lithium metaarsenate (LiAsO3) in Fddd by hybrid DFT (HSE06) -> calculated VBM–CBM gap 5.38 eV
Tm3ScS6 in R3 by DFT (r2SCAN) (remark: 4f moments left out) -> total magnetic moment per atom 0.00 Bohr magnetons per atom
UPt2GaSi in P4/nmm by DFT (r2SCAN) -> average volume per atom 18.2 A^3/atom
P2BrCl7 in P21 by r2SCAN+D4 -> E_f -0.75 eV/atom
chromium(VI) oxide (CrO3) in Cm by r2SCAN+rVV10 -> total magnetic moment per atom 0.00 Bohr magnetons per atom
CsGeF5 in P-62c by DFT (PBE) -> density 3.30 g/cm³, signed distance to the hull of all other phases (positive above) 2 meV atom⁻¹, cohesive energy of the solid 4.10 eV/atom
NaZr2VF11 in C2/m by r2SCAN+U -> density 3.55 g/cm³, signed distance to the hull of all other phases (positive above) -6 meV atom⁻¹
AgFe2O4 in P2/m by r2SCAN+U -> E_f -1.14 eV/atom
CaBi2HgO4 in P4/mmm by r2SCAN+rVV10 -> compression modulus 47 GPa
RbCa2InBr6 in Amm2 by r2SCAN+rVV10 -> average volume per atom 32.3 A^3/atom
LiMn4O8 in Cm by r2SCAN+U -> calculated direct band gap 1.04 eV
BeBC in P-3m1 by DFT (PBE) -> shear modulus μ 211 GPa, tensile modulus 488 GPa
Cs3LuBr6 in R-3c by DFT (r2SCAN) -> E_f -2.12 eV/atom
Fe3RuSi4 in P4/mmm by DFT (r2SCAN) (remark: the magnetic order is undecided) -> total magnetic moment per atom 0.00 Bohr magnetons per atom
tetragonal KN3 in I4/mcm by DFT (r2SCAN) -> average volume per atom 16.3 A^3/atom; vs observed: volume 16.62 Å³/atom (diffraction)
lanthanum nickel manganite (La2NiMnO6) in P6_3/mmc by r2SCAN+rVV10 -> E_f -2.42 eV/atom
BaAgTiRuO6 in Pmm2 by DFT (r2SCAN) -> E_f -2.05 eV/atom
palladium bromide (PdBr2) in C2/c by r2SCAN+rVV10 -> E_f -0.38 eV/atom; vs observed: PdBr2 (P21/c): formation enthalpy -103.4 kJ/mol (298 K)
Zr8Fe2Al9 in P-6m2 by DFT (r2SCAN) -> calculated VBM–CBM gap 0.00 eV
SrCo3(P2O7)2 in P21/c by r2SCAN+U -> maximum magnetic moment on an individual atom 2.64 μ_B, μ0M 0.00 T, energy of the lowest non-ferromagnetic order relative to the ferromagnetic state -2 meV per magnetic atom
ZrI2Br in C2/m by the learned potential PET-MAD, at its own relaxed structure and not DFT's -> relaxed volume (MLIP only) 36.06 A^3/atom, formation energy from geometry optimization with a machine learning interatomic potential alone -1.246 eV/atom, ΔE_hull from MLFF-only structural relaxation 36 meV atom⁻¹
MoAlSi in Fdd2 by DFT (r2SCAN) -> density 5.89 g/cm³, signed distance to the hull of all other phases (positive above) 28 meV atom⁻¹, cohesive energy of the solid 5.02 eV/atom, DOS at EF 0.54 per eV per atom
Pr2CoCrO6 in P2_1/c by DFT (r2SCAN) -> E_f -2.81 eV/atom
sodium yttrium carbonate (NaY(CO3)2) in R-3 by DFT (r2SCAN) -> average volume per atom 12.0 A^3/atom
Ca2AlNbO6 in P2_1/c by DFT (PBE) -> E_f -2.99 eV/atom
Bi2Mn2Se5 in P-3m1, transition: Néel by r2SCAN disordered spins, mean field -> mean-field Néel temperature T_N from disordered spin configurations 21 K
BaPaUO6 in P4/nmm by r2SCAN+U -> density 7.24 g/cm³, signed distance to the hull of all other phases (positive above) 27 meV atom⁻¹
ThOI in R-3m by r2SCAN+rVV10 -> calculated VBM–CBM gap 0.65 eV
Na3LaBr6 in R3 by hybrid DFT (HSE06) -> calculated VBM–CBM gap 5.68 eV
KTcN2 in P4_12_12 by a test of r2SCAN+rVV10's magnetic order (no splitting calculated) -> HSE06 mean altermagnetic band splitting 0.000 eV
Ir2MnGa in Fm-3m by DFT (r2SCAN) -> E_f -0.50 eV/atom
iron palladium (FePd) in Cmmm by DFT (r2SCAN) -> average volume per atom 13.7 A^3/atom